Compound  Space group  Case  Functional  Remark  Result  experiment
monoclinic CuO  -  -  revPBE+D3  -  net moment 0.00 μB/atom  -
rock-salt BaS  -  -  DFT-r2SCAN  -  cohesive energy 4.91 eV per atom  cohesive energy = 226 kcal/mol (298 K)
wurtzite MgTe  P63mc  -  MACE-MPA-0 (a learned potential that was trained on PBE), at its own relaxed structure and not DFT's  -  energy of formation -0.90 eV/atom  formation enthalpy = -208 kJ/mol, or -1.08 eV/atom (wurtzite (B4), 298 K)
β-CoAl  -  -  AM05  -  elastic constant C33 328 GPa; elastic constant C44 156 GPa; elastic constant C66 156 GPa  -
K3Cr2P3S12  P2_1/c, No. 14  -  revTPSS  it relaxed far from the starting structure  volume 28.6 Å³/atom  volume = 26.15 Å³/atom (diffraction)
C15 ScIr2  Fd-3m  -  DFT-r2SCAN  -  cohesive energy 6.90 eV per atom  -
matlockite-type BiOI  -  r2SCAN+rVV10 optimized structure  TASK  -  calculated band gap 2.59 eV  band gap = 1.76 eV
monoclinic Cu2GeS3  -  -  PBE+D3  -  volume 18.1 Å³/atom  -
α-Al2O3  R-3c, No. 167  r2SCAN-optimized structure  GLLB-SC  -  calculated least direct gap 9.74 eV  band gap = 9.0 eV (sapphire)
titanite-type CaSi2O5  -  -  HSE06+D3  -  calculated least direct gap 7.40 eV  -
B2 YAu  Pm-3m  -  DFT-HSE06  -  energy of formation -0.87 eV/atom  -
Cr2AlC MAX phase  P6_3/mmc, No. 194  -  r2SCAN+rVV10  -  longitudinal speed of sound 8.15 km/s; transverse speed of sound 5.07 km/s; Debye temperature 744 K  longitudinal speed of sound = 7.215 km/s (polycrystal, ultrasonic speeds of sound), transverse speed of sound = 4770 m/s, or 4.77 km/s (211 MAX phase), Debye temperature = 644 K (211 MAX phase, from elastic constants)
NaYbS2  R-3m, No. 166  -  vdW-DF-cx  -  volume 21.8 Å³/atom  volume = 22.07 Å³/atom (diffraction)
Heusler Ni2MnSn  Fm-3m, No. 225  -  HSE06+D3  -  lattice constant a 5.971 Å  a = 6.046 Å (X-ray diffraction at room temperature)
Pb2VO2(SeO3)2Cl  P2_1, No. 4  -  DFT-PBEsol  -  volume 15.6 Å³/atom  volume = 15.75 Å³/atom (293 K, diffraction)
terbium iron garnet (Tb3Fe5O12)  -  -  RPBE  4f moments left out  net moment 0.25 μB/atom  saturation moment per atom = 0.91 μB (garnet)